Within PBEsol, Sr3Ga2SnGe (space group Imm2) is found to have an atomic volume of 28.4 Å3/atom. Within PBEsol, Sn2GePb (space group P-6m2) is found to have a theoretical E_gap of 0.00 eV. Within OFR2, Nb4Se3S5 (space group Cm) (Cm order with 50% unlike pairs) is found to have a D(E) averaged from about 0.4 eV below to about 0.4 eV above E_F of 0.544 states/eV per atom. MgGa2GeN4 (space group Pmm2) (on the lattice of MgGa2SnN4) was studied in AK13, where its theoretical smallest direct gap equals 1.405 eV. Within r2SCAN, Sn2Ge2SeTe3 (space group Cmmm) is found to have an atomic volume of 28.3 Å3/atom. Within PET-MAD-S 1.6 (machine-learned potential), Sr5PbSe6 (space group P-31m) (on the lattice of Sr5PbTe6) is found to have an arithmetic mean of the Voigt and Reuss shear moduli of 16.07 GPa, a VRH Young's modulus of 36.74 GPa, a single-crystal elastic constant C11 of 42.37 GPa, a single-crystal elastic constant C12 of 8.22 GPa, a single-crystal elastic constant C13 of -1.71 GPa and a single-crystal elastic constant C33 of 60.45 GPa. Within PBEsol, ZnCu2In2S5 (space group P1) is found to have a formation enthalpy of -0.55 eV per atom. TiCo4Al3 (space group I4/mmm) (at 3 GPa) was studied in EAM (force field), where its atomic volume equals 13.1 Å3/atom. Mg3HfTi2Ag6 (space group Cmmm) (+2% uniaxial strain along [100]) was studied in HISS, where its theoretical E_gap equals 0.00 eV. Hg4Se3Te (space group R3m) (-1% biaxial strain in the (0001) plane) was studied in r2SCAN, where its atomic volume equals 30.8 Å3/atom. Within PBEsol, Pb2SnHf3O9 (space group Cmmm) (on the lattice of Pb2SnTi3O9) is found to have a median photon energy hν for optical transitions of 6.206 eV. Within HISS, Zr3PtNiCuAl3 (space group P-6) is found to have an atomic volume of 16.6 Å3/atom. Within LDA, BiO2 (space group C2/c) is found to have a Debye temperature from elastic constants of 328.1 K. C10H10Br4 (space group P2_1/c) (at 2 GPa) was studied in MACE-MPA-0+D3(BJ) (machine-learned potential), where its min. optical phonon freq. at Γ (imag. as negative) equals 26.79 cm-1. Within PBEsol+DMFT, Ta4CrC4 (space group I4/m) is found to have a largest paramagnetic-state d-shell local moment at long times of 0.618 Bohr magnetons, a largest instantaneous d-shell magnetic moment of 2.088 Bohr magnetons and a quasiparticle mass enhancement of 1.396. L12 Ni3Sn (space group Pm-3m) was studied in HSEsol, where its theoretical E_gap equals 0.00 eV. Experiment gives Ni3Sn (P63/mmc) a band gap of 0 eV (metallic, no gap). Within PET-OMat-S (machine-learned potential), TiFe2Al (space group P4/mmm) is found to have an atomic volume of 12.4 Å3/atom. Ni6Pd2Sn3Sb (space group Pmm2) was studied in PBEsol, where its formation enthalpy equals -0.19 eV per atom. Within PBEsol, Cs2KVI6 (space group Fm-3m) is found to have a formation enthalpy of -1.25 eV per atom. Within PET-OMat-S (machine-learned potential), Cu4In3Sb (space group Cmmm) (remark: without LO-TO splitting) is found to have a maximum zone-center phonon frequency (no LO-TO splitting) of 188 cm-1. Mg4RhNi2Ag (space group R-3m) was studied in HSE06, where its theoretical E_gap equals 0.00 eV. Pt3TeS3Se2 (space group P3m1) was studied in HSE06+D3(BJ), where its theoretical E_gap equals 0.00 eV. SrCa3Ni4 (space group P3m1) was studied in PET-OMat-S (machine-learned potential), where its arithmetic mean of the Voigt and Reuss shear moduli equals 16.68 GPa, its VRH Young's modulus equals 42.48 GPa, its single-crystal elastic constant C11 equals 81.63 GPa, its single-crystal elastic constant C12 equals 28.05 GPa, its single-crystal elastic constant C13 equals 8.01 GPa and its single-crystal elastic constant C33 equals 47.37 GPa. PbReF6 (space group R-3m) was studied in TM (remark: doubtful), where its hole effective mass (harmonic mean over directions) equals 2.999 m_e.